Calculated properties

Within MACE-MPA-0 (machine-learned potential), quaternary Heusler MnFeCoGa (biaxially strained by -0.75% in the (001) plane) is found to have a volume of 12 Å³ per atom.

SnGe4Si7 [P3m1, No. 156] was studied in r²SCAN, where its volume equals 22 Å³ per atom.

La2Pd2Au3 [C2/m, No. 12] (biaxially strained by +1.5% in the (010) plane) was studied in r²SCAN, where its volume equals 22 Å³ per atom.

Within HSE, Ga2F3 [C2/m, No. 12] is found to have a volume of 15 Å³ per atom.

Ga2TeSe [P-3m1] (at 4 GPa) was studied in rev-vdW-DF2, where its volume equals 25 Å³ per atom.

Within GGA-PBEsol, Ru2NiAl2 [I4mm] is found to have a volume of 13 Å³ per atom.

Within PET-OMat-S (machine-learned potential), Ag2CdSnSe2Te2 [Fmm2, No. 42] is found to have a volume of 32 Å³ per atom.

Within r²SCAN, SrAlB2O6 [R-3, No. 148] (under an applied pressure of 4 GPa) is found to have a volume of 10 Å³ per atom.

Within GFN1-xTB (tight binding), NbMoSe4 [Pmmn, No. 59] is found to have a volume of 19 Å³ per atom.

UPt2Si2 [P4/nmm] was studied in GGA-PBEsol, where its volume equals 17 Å³ per atom. Measurements on UPt2Si2 (P4/nmm) find a volume of 17.07 Å³/atom (diffraction).

Ga7P2As4Sb [R3m] was studied in PET-OMAD-S (machine-learned potential), where its volume equals 23 Å³ per atom.

Zr2GaB [R-3m, No. 166] was studied in r²SCAN, where its volume equals 18 Å³ per atom.